Computed values

With SevenNet-l3i5 (machine-learned potential), we obtain for W₄TaC₅ in P-6m2, hexagonal (+4.5% biaxial strain in the (0001) plane) an atomic volume of 11.5 A^3/atom.

Calculations on Al₁₂Nb₃Sc in P4mm, tetragonal with r²SCAN yield an atomic volume of 16.1 A^3/atom.

With PBE+D3, we obtain for SnCs₂BrI₅ in I4mm, tetragonal (+2.4% biaxial strain in the (001) plane) an atomic volume of 46.4 A^3/atom.

With r²SCAN, we obtain for hexagonal Ag2O in P-3m1 an atomic volume of 14.2 A^3/atom. When Ag2O (Pn-3m) is measured, the volume is 17.50 Å³/atom (diffraction).

With DFT-LDA, we obtain for α-Sn in Fd-3m an atomic volume of 33.0 A^3/atom. Experiment gives it a volume of 34.19 Å³/atom (diffraction).

Calculations on AlIn₇P₂As₆ in Pm, monoclinic with PET-OMat-S (machine-learned potential) yield an atomic volume of 28.0 A^3/atom.

With PET-OMat-S (machine-learned potential), we obtain for lithium nickelate (LiNiO₂) in P-4m2, tetragonal an atomic volume of 10.4 A^3/atom.

Calculations on YAlN2 in P-6m2 with r²SCAN yield an atomic volume of 13.9 A^3/atom.

With GGA-PBEsol, we obtain for Mo₂WSi₆ in C222, orthorhombic an atomic volume of 13.2 A^3/atom.

With SevenNet-0+D3(BJ) (machine-learned potential), we obtain for Ga₂InScO₆ in Cm, monoclinic (+2% biaxial strain in the (001) plane) an atomic volume of 12.5 A^3/atom.

Calculations on Si7Ge3Sn4 in Imm2 (+0.5% uniaxial strain along [010]) with PET-OMat-S (machine-learned potential) yield an atomic volume of 25.2 A^3/atom.

Calculations on AuAgBr₂ in P3m1, trigonal (at 2 GPa) with PBE+D3(BJ) yield an atomic volume of 24.6 A^3/atom.

Calculations on MoVGeSi₃ in Amm2, orthorhombic with vdW-DF yield an atomic volume of 14.4 A^3/atom.

Calculations on AgInO in P4/mmm, tetragonal with WC yield an atomic volume of 17.1 A^3/atom.

Calculations on Pb2WMoO8 in I-4 (+1.5% biaxial strain in the (100) plane) with PET-OMat-S (machine-learned potential) yield an atomic volume of 15.8 A^3/atom.

With SevenNet-l3i5 (machine-learned potential), we obtain for NaAuRe2O8 in I-4 an atomic volume of 14.9 A^3/atom.

With PET-OMAD-S (machine-learned potential), we obtain for Zr4InAlN2 in P-6m2 an atomic volume of 16.5 A^3/atom.

Calculations on AlGa₄PAs₄ in R3m, rhombohedral (+1% biaxial strain in the (0001) plane) with SevenNet-0+D3(BJ) (machine-learned potential) yield an atomic volume of 22.6 A^3/atom.

With PET-MAD-S 1.6 (machine-learned potential), we obtain for rutile germanium oxide (+1.6% uniaxial strain along [100]) an atomic volume of 9.4 A^3/atom. As measured, unstrained GeO2 (P42/mnm) has a volume of 9.26 Å³/atom (diffraction).

With rigid-ion Morse (force field), we obtain for TiZr₆GeO₁₆ in C2, monoclinic (-2.4% biaxial strain in the (001) plane) an atomic volume of 11.1 A^3/atom.

With PET-MAD-S 1.6 (machine-learned potential), we obtain for GeSi2N4 in Pm an atomic volume of 11.0 A^3/atom.

With GGA-PBE, we obtain for Zn₃Cs₂GeAs₄ in C222, orthorhombic an atomic volume of 27.3 A^3/atom.

Calculations on Ag₂Pb₂CTe in P-6m2, hexagonal with PET-OMat-S (machine-learned potential) yield an atomic volume of 24.8 A^3/atom.

With SCAN, we obtain for Pb2HfNbO6 in Fm-3m an atomic volume of 13.7 A^3/atom.

With GGA-PBEsol, we obtain for NbMoHfN₃ in Imm2, orthorhombic an atomic volume of 10.7 A^3/atom.

With r²SCAN, we obtain for NbC in F-43m (+0.75% uniaxial strain along [111]) an atomic volume of 14.4 A^3/atom. As measured, unstrained NbC (Fm-3m) has a volume of 11.16 Å³/atom (diffraction).

With CHGNet 0.3.0+D3(BJ) (machine-learned potential), we obtain for HfO2 in P42/nmc (-2% biaxial strain in the (110) plane) an atomic volume of 10.8 A^3/atom. Measurements on unstrained HfO2 (P21/c) find a volume of 11.53 Å³/atom (diffraction).

With RPBE, we obtain for Ni₉PtFe₂ in P4/mmm, tetragonal an atomic volume of 11.8 A^3/atom.

Calculations on In₃TeSeS in Cm, monoclinic with PBE+D3(BJ) yield an atomic volume of 30.7 A^3/atom.

Calculations on Pb₅C₂Ge₂Sn in R3m, rhombohedral with r²SCAN yield an atomic volume of 25.7 A^3/atom.

With PET-OMAD-S (machine-learned potential), we obtain for MoNbN₂ in P-3m1, trigonal (-4.5% uniaxial strain along [0001]) an atomic volume of 10.0 A^3/atom.

With PET-OMAD-S (machine-learned potential), we obtain for ZrRbCsCl₆ in F-43m, cubic (+0.8% uniaxial strain along [110]) an atomic volume of 29.9 A^3/atom.